PET-OMat-S (machine-learned potential) gives magnesium metasilicate ilmenite a mean atomic volume of 9.1 A^3/atom. As measured, MgSiO3 (R-3) has a volume of 8.75 Å³/atom (diffraction). DFT-PBE predicts that InCuSi2O6 (C2/c, #15) has a mean atomic volume of 14.9 A^3/atom. DFT (LDA) gives rock-salt silver iodide a mean atomic volume of 25.7 A^3/atom. In the lab, AgI (P6mm) shows a volume of 34.45 Å³/atom (diffraction). PET-OMat-S (machine-learned potential) predicts that AgInSe (Pmmm, #47) (pressure: 15 GPa) has a mean atomic volume of 22.4 A^3/atom. DFT-PBE gives NbTaZr2N4 (P-6m2, #187) ((11-20)-plane biaxial strain: +1.5%) a mean atomic volume of 11.6 A^3/atom. WC gives HgCd2MgTe4 (Cm, #8) (uniaxially strained by -1.2% along [001]) a mean atomic volume of 34.3 A^3/atom. GFN1-xTB (tight binding) gives Al2GaIn5N8 (Cm, #8) ((001)-plane biaxial strain: -1.2%) a mean atomic volume of 15.2 A^3/atom. MACE-MPA-0 (machine-learned potential) gives AuIr6Fe (P4/mmm, #123) a mean atomic volume of 14.6 A^3/atom. SevenNet-0 (machine-learned potential) predicts that Ti3GeO8 (Cm, #8) has a mean atomic volume of 11.6 A^3/atom. PET-MAD-S 1.6 (machine-learned potential) predicts that RuMo (Amm2, #38) has a mean atomic volume of 14.7 A^3/atom. DFT-PBEsol gives SnZr3Hf4 (Pmm2, #25) a mean atomic volume of 21.8 A^3/atom. PET-OMAD-S (machine-learned potential) gives AlInN2 (P3m1, #156) a mean atomic volume of 12.9 A^3/atom. PET-MAD-S 1.6 (machine-learned potential) predicts that Mo5Ge3 (I4/mcm, #140) ((001)-plane biaxial strain: +1.6%) has a mean atomic volume of 15.3 A^3/atom. DFT-PBEsol gives Mn3Co2Ni7 (P2/m) (+1.6% biaxial strain in the (001) plane) a mean atomic volume of 10.9 A^3/atom. PBE+U gives FeCaK2F7 (Imma, #74) a mean atomic volume of 16.8 A^3/atom. PBE+rVV10L gives PdCs2C2 (P-3m1, #164) (pressure: 2 GPa) a mean atomic volume of 27.3 A^3/atom. Experimentally, PdCs2C2 (P-3m1) at ambient pressure has a volume of 29.02 Å³/atom (diffraction). DFT-PBE predicts that AgCuCl2 (P3m1) has a mean atomic volume of 23.3 A^3/atom. PET-OMAD-S (machine-learned potential) predicts that IrSi2 (Fm-3m, #225) (uniaxially strained by +1.2% along [001]) has a mean atomic volume of 15.2 A^3/atom. PET-OMat-S+D3(BJ) (machine-learned potential) predicts that GaSc2YN4 (Cm, #8) (pressure: 4 GPa) has a mean atomic volume of 11.5 A^3/atom. GFN1-xTB (tight binding) predicts that 2H-WSSe has a mean atomic volume of 17.8 A^3/atom. DFT-PBEsol predicts that Ga3V (Pm-3n, #223) (pressure: 20 GPa) (remark: not the ground state; doubtful) has a mean atomic volume of 13.4 A^3/atom. DFT-PBE gives delta-MoN (P63mc) (+2% uniaxial strain along [0001]) a mean atomic volume of 10.2 A^3/atom. When unstrained MoN (P63mc) is measured, the volume is 10.01 Å³/atom (diffraction). PET-MAD-S 1.6 (machine-learned potential) predicts that Ru2RbGe2 (Fddd, #70) ((100)-plane biaxial strain: +2%) has a mean atomic volume of 22.0 A^3/atom. DFT-r2SCAN gives Mn2Ti (P63/mmc, #194) a mean atomic volume of 12.4 A^3/atom. In experiments on it, the volume is 13.38 Å³/atom (diffraction).